[GGA-PBEsol] Rb2Nb4O5F2 in I4/mmm: volume = 14.8 Å³ per atom
[optB86b-vdW] AgBrF in P4/mmm: volume = 20.9 Å³ per atom
[r²SCAN] caesium hexafluorobromate in R-3: volume = 17.9 Å³ per atom [experimental value: volume = 17.48 Å³/atom (diffraction)]
[r2SCAN+rVV10] silver aluminum disulfide in P-4m2: volume = 20.9 Å³ per atom [experimental value: AgAlS2 (P3m1): volume = 18.14 Å³/atom (diffraction)]
[r2SCAN+rVV10] rock-salt zirconium mononitride: volume = 12.0 Å³ per atom [experimental value: volume = 11.99 Å³/atom (diffraction)]
[r2SCAN+rVV10] CaY2Te3 in Immm: volume = 29.6 Å³ per atom
[r2SCAN+rVV10] KSbS2 in P2_1/c: volume = 29.8 Å³ per atom
[r²SCAN] KLi3P in P-3m1: volume = 24.9 Å³ per atom
[r2SCAN+D4] GeAsSe in Cmc2_1: volume = 27.7 Å³ per atom [experimental value: GeAsSe (Pnna): volume = 24.94 Å³/atom (diffraction)]
[r2SCAN+U] thallium nickelate perovskite in P2_1/c: volume = 10.7 Å³ per atom [experimental value: volume = 10.66 Å³/atom (diffraction)]
[r²SCAN] Ba3(BO3)As in P6_3/mmc: volume = 23.1 Å³ per atom [experimental value: volume = 22.50 Å³/atom (diffraction)]
[r²SCAN] Y4PdTe4 in P-43m: volume = 28.0 Å³ per atom
[HSE] BeSnO3 in R-3c: volume = 10.0 Å³ per atom
[r2SCAN+rVV10] Ac4Bi3Po in I4/mmm: volume = 40.2 Å³ per atom
[r2SCAN+rVV10] HfAs in P6_3/mmc: volume = 20.0 Å³ per atom
[r2SCAN+rVV10] lanthanum sesquicarbide in C2/m: volume = 16.8 Å³ per atom [experimental value: La2C3 (I-43d): volume = 17.14 Å³/atom (diffraction)]
[r2SCAN+rVV10] InTaSe2 in P-6m2: volume = 22.4 Å³ per atom
[r2SCAN+rVV10] Rb2CrSe2 in Ibam: volume = 32.3 Å³ per atom
[r²SCAN] Ba2Pd2Si in Fdd2: volume = 25.9 Å³ per atom
[r2SCAN+rVV10] La3HfBi5 in P6_3/mcm: volume = 30.1 Å³ per atom [experimental value: volume = 29.77 Å³/atom (293 K, diffraction)]
[vdW-DF3-opt2] BaCa7Br8F8 in Cmm2: volume = 20.4 Å³ per atom
[r²SCAN] MoTcP2 in P-6m2: volume = 14.2 Å³ per atom
[r2SCAN+rVV10] NaSr2Sn3 in Cmcm: volume = 33.3 Å³ per atom
[r2SCAN+rVV10] RbOsP in P4/nmm: volume = 29.9 Å³ per atom
[r²SCAN] Y3Pa2Ir3 in P6_3/mcm: volume = 22.9 Å³ per atom
[r2SCAN+rVV10] Cs2NaBi in F-43m: volume = 41.5 Å³ per atom
[r²SCAN] AlGe3Si6 in Imm2: volume = 21.3 Å³ per atom
[r2SCAN+D4] molybdenum dibromide dioxide in Cc: volume = 22.7 Å³ per atom
[r²SCAN] CaPt2Au3 in P6/mmm: volume = 19.6 Å³ per atom
[GGA-PBEsol] Ca2Pb7F18 in P4_2/mnm: volume = 16.2 Å³ per atom
[r2SCAN+rVV10] Cs2KInCl6 in Fm-3m: volume = 32.0 Å³ per atom
[r²SCAN] BaVN2 in Cmce: volume = 16.5 Å³ per atom